DFT results

L12 UAl3; r2SCAN-L; formation enthalpy: -0.42 eV atom⁻¹ [lab value: formation enthalpy -27.3 kcal/mol, or -0.296 eV/atom (298 K)]
rock salt UO; vdW-DF3-opt2; calculated energy gap: 0.00 eV
Li2In2GeS6 (Cc); BEEF-vdW; mean atomic volume: 23.8 Å³/atom [lab value: volume 22.29 Å³/atom (296 K, diffraction)]
Ni2SiO4 (Fd-3m); RPBE; aggregate shear modulus: 82.4 GPa; Young's modulus of a randomly oriented polycrystal: 214 GPa; Poisson's ratio (polycrystalline average): 0.301; elastic stiffness constant C11: 290 GPa; elastic stiffness constant C12: 125 GPa; elastic stiffness constant C13: 125 GPa [lab value: shear modulus 106 GPa (spinel, single crystal, 298 K), C11 366 GPa (spinel, single crystal, 298 K), C12 155 GPa (spinel, single crystal, 298 K); Ni2SiO4 (olivine, Pnma): Poisson's ratio 0.29 (single crystal, 298 K, Hill average of single-crystal constants, Brillouin scattering)]
WAl4 (Cm, no. 8); optB86b-vdW; mean atomic volume: 16.1 Å³/atom
Zr2Co (I4/mcm, no. 140); r2SCANh; formation enthalpy: -0.13 eV atom⁻¹ [lab value: formation enthalpy -79.19 kJ/mol (298 K, direct synthesis calorimetry)]
LiIO3 (P6_3, no. 173); revPBE+D3; mean atomic volume: 13.0 Å³/atom [lab value: volume 13.44 Å³/atom (diffraction)]
GdIn3 (Pm-3m); LAK; a: 4.737 Å [lab value: a = 4.61 Å (AuCu3 type, X-ray diffraction)]
PrRu4P12 (Im-3, no. 204); revTPSS; mean atomic volume: 15.3 Å³/atom
ZB GaAs; r2SCAN+rVV10; bulk modulus K: 75 GPa [lab value: bulk modulus 75 GPa (cubic)]
rock salt AgCl (Fm-3m, no. 225), at the r2SCAN geometry; DD-RSH-CAM with spin-orbit coupling; calculated smallest direct band-gap energy Eg,dir: 5.48 eV [lab value: smallest direct gap 5.15 eV]
Li2TiGeO5 (P4/nmm); HSE06; mean atomic volume: 10.8 Å³/atom
PtPb (P63/mmc), on the r2SCAN structure; RPA; formation enthalpy: -0.27 eV atom⁻¹ [lab value: formation enthalpy -69 kJ/mol (give or take 0.034, by direct synthesis calorimetry)]
KInSe2 (C2/c, no. 15); HSEsol; calculated smallest direct band-gap energy Eg,dir: 2.50 eV [lab value: KInSe2 (C2/c): band gap 2.71 eV (film, UV/visible spectroscopy)]
B1 CaO, at the r2SCAN geometry; HSE06; calculated smallest direct band-gap energy Eg,dir: 5.73 eV [lab value: smallest direct gap 6.88 eV (NaCl structure, 2 K, at X)]
orthorhombic Ta3N5; revPBE+D3 (remark: the highest of several in any direction); ωLO(Γ): 947 cm-1